Calculated properties

3C-SiC in F-43m, at 20 GPa / HSE06@PBE / calculated bandgap energy 2.24 eV; vs measured: SiC (F-43m) at ambient pressure: band gap = 2.3 eV
rock-salt BaSe in Fm-3m / HSE06@PBE / calculated bandgap energy 2.71 eV; vs measured: band gap = 3.7 eV
B3 ZnO / optB88-vdW / calculated bandgap energy 0.91 eV; vs measured: band gap = 3.27 eV (zinc blende)
tetragonal ordered Mg0.5Zn0.5Te in P-4m2, (001) biaxial strain, ε = -3% / HSE / calculated bandgap energy 2.54 eV
Be4TeSe3 in P-43m / PBE0@PBE / calculated bandgap energy 3.44 eV
PbFCl-type SrFCl / HSEsol / calculated bandgap energy 7.18 eV
hexagonal La2O3 in P-3m1, at 4 GPa / DFT-LDA / calculated bandgap energy 3.71 eV; vs measured: La2O3 (P-3m1) at ambient pressure: band gap = 5.4 eV
hexagonal LuAuGe in P63mc, at 12 GPa / PBE+SOC / calculated bandgap energy 0.00 eV
RuIrGeV in P4mm / AM05 / calculated bandgap energy 0.00 eV
cubic Li2S / HSE / calculated bandgap energy 4.37 eV
wurtzite ZnS in P63mc, -3% uniaxial deformation along [0001] / r²SCAN / calculated bandgap energy 2.88 eV; vs measured: unstrained ZnS (2H, P63mc): band gap = 3.91 eV (2 K, gap at Gamma)
K in Fm-3m / SCAN / calculated bandgap energy 0.00 eV; vs measured: K (bcc, Im-3m): band gap = 0 eV (a metal, no gap)
cubic ZrCd2Al in Fm-3m / r²SCAN / calculated bandgap energy 0.00 eV
half-Heusler LuNiSb / HSE / calculated bandgap energy 0.38 eV
trigonal ordered In0.5Al0.5P in P3m1 / B3LYP / calculated bandgap energy 2.75 eV; vs measured: In0.5Al0.5P (zincblende random alloy, F-43m): smallest direct gap = 2.6 eV (film, low-temperature optical absorption)
marcasite-type FeSe2 in Pnnm / r²SCAN / calculated bandgap energy 0.79 eV; vs measured: band gap = 0.9 eV
InP / HSE06@PBE / calculated bandgap energy 1.32 eV; vs measured: band gap = 1.34 eV (298 K)
rhombohedral HfSiC2 in R3m, under biaxial strain of +2.4% in the (0001) plane, other dimensions fixed / GGA-PBE / calculated bandgap energy 1.33 eV
CdZnTe2 in P-4m2 / DFT-LDA / calculated bandgap energy 0.84 eV
tetragonal ordered Ga0.5In0.5P in P-4m2 / PBE0@PBE / calculated bandgap energy 2.48 eV; vs measured: Ga0.5In0.5P (alloy): band gap = 1.99 eV (13 K, direct)
cubic CaCl2 in Fm-3m / LDA (VWN) / calculated bandgap energy 4.51 eV; vs measured: CaCl2 (Pnnm): band gap = 10.5 eV (single crystal, XPS and quantum yield)
rhombohedral BAlN2 in R-3m / r²SCAN / calculated bandgap energy 3.11 eV
AgCd in Pm-3m, +2.4% uniaxial strain along [111] / GGA-PBEsol / calculated bandgap energy 0.00 eV; vs measured: unstrained AgCd (Pm-3m): band gap = 0 eV (metallic, no gap)
dolomite CaMgC2O6 in R-3 / r²SCAN / calculated bandgap energy 5.78 eV